Crystal  Symmetry  Case  Theory  Remark  Result  expt.
PdMn  No. 166  -  GGA-PBE  not the ground state  net spin moment 2.10 μ_B/atom  -
PdZrS4  No. 10  +1.2% (100) biaxial strain  rVV10  without LO-TO splitting  highest phonon wavenumber at q = 0 (without LO–TO splitting) 316 cm-1  -
Nb2SC MAX phase  -  -  GGA-PBE  doubtful: it includes the strain energy of another functional's geometry  E_form -0.86 eV per atom  -
PtRhO4  No. 65  ε_[010] = -0.75%, uniaxial  GGA-PBEsol  -  lattice parameter a 6.338 Å; lattice parameter b 6.329 Å; lattice parameter c 3.137 Å; D_calc 9.555 g/cm^3; avg. NN distance r_NN 1.955 Å; minimum distance from Rh to its nearest neighbors 1.944 Å  -
HfTiCN  No. 123  +1% (001) biaxial strain  GGA-PBEsol  -  lattice parameter a 3.138 Å; lattice parameter c 4.438 Å; D_calc 9.592 g/cm^3; avg. NN distance r_NN 2.219 Å; minimum distance from C to its nearest neighbors 2.219 Å; first-shell C bond distance (max.) 2.219 Å  -
Ga3InAs2Sb2  No. 6  applied [001]–[010] shear of +1.12%  GGA-PBE  -  avg. NN distance r_NN 2.590 Å; minimum distance from Ga to its nearest neighbors 2.532 Å; first-shell Ga bond distance (max.) 2.714 Å  -
InGaAlP3  Cm  -  r²SCAN  -  calculated band-gap energy 1.83 eV  -
SnSi7C8  No. 156  -0.8% (0001) biaxial strain  r²SCAN  -  strain perpendicular to the (0001) plane 0.161 %  -
CoCr6Mo  No. 187  -  GGA-PBEsol  -  E_form 0.39 eV per atom  -
ZnFeSSe  No. 8  -  GGA-PBE  -  mean atomic volume 21.1 Å3/atom  -
Zn3Pb2MgSe6  No. 157  -  r²SCAN  -  E_form -0.73 eV per atom  -
AuKSeO6  No. 149  at 12 GPa  GGA-PBE  doubtful  average electron effective mass 2.74 m₀  -
ZnHgS2  No. 156  -  PBE+D3(BJ)  -  reciprocal of the direction-averaged inverse hole effective mass 0.233 m₀; G_H 17.70 GPa; VRH-averaged elastic modulus E 48.63 GPa; single-crystal elastic constant C11 79.78 GPa; single-crystal elastic constant C12 51.83 GPa  -
TaNb3O8  No. 65  -  r²SCAN  -  density of states within about 0.4 eV of the Fermi energy 0.346 states/eV per atom  -
cubic perovskite SnSrO3  -  -  PBEsol+D3(BJ)  -  E_form -2.39 eV per atom  -
TaBaO3  No. 221  -  MACE-MPA-0 (machine-learned potential)  -  E_form -3.00 eV per atom  -
ZrTiO4  P-4m2  at 12 GPa  GGA-PBEsol  -  mean atomic volume 9.8 Å3/atom  -
GeSe  Fm-3m  on the lattice of SnSe  GGA-PBE  -  calculated band-gap energy 0.46 eV  unstrained GeSe (Pnma): band gap 1.08 eV (powder, optical reflectance)
NbV2TiO8  No. 35  ε_[001] = -3%, uniaxial  GGA-PBEsol  -  density of states within about 0.4 eV of the Fermi energy 0.397 states/eV per atom; spin polarization near the Fermi level 73.54 %; highest spin magnetic moment among all atomic sites 1.004 μ_B; strain energy E_s 9.206 meV/atom; uniaxial tensile stress (negative in compression) -9.437 GPa  -
Ba2Cu2PSb  P-6m2  -  GGA-PBEsol  -  E_form -0.70 eV per atom  -
olivine-type CoLiPO4  -  ε_[010] = +3%, uniaxial  LDA  -  highest spin magnetic moment among all atomic sites 2.562 μ_B  unstrained CoLiPO4 (olivine, orthorhombic, Pnma): ordered moment 3.54 μB (single crystal, for Co, 2 K, single-crystal neutron diffraction)
Si4C3Ge  R3m  -  LDA  -  E_form 0.07 eV per atom  -
B2 AgCd  -  -  GGA-PBEsol  -  E_form -0.08 eV per atom  formation enthalpy -18 kJ/mol
Al3Co  No. 221  ε_[111] = +3%, uniaxial  CHGNet 0.3.0 (machine-learned potential)  -  strain energy E_s 3.797 meV/atom; uniaxial tensile stress (negative in compression) 2.619 GPa  -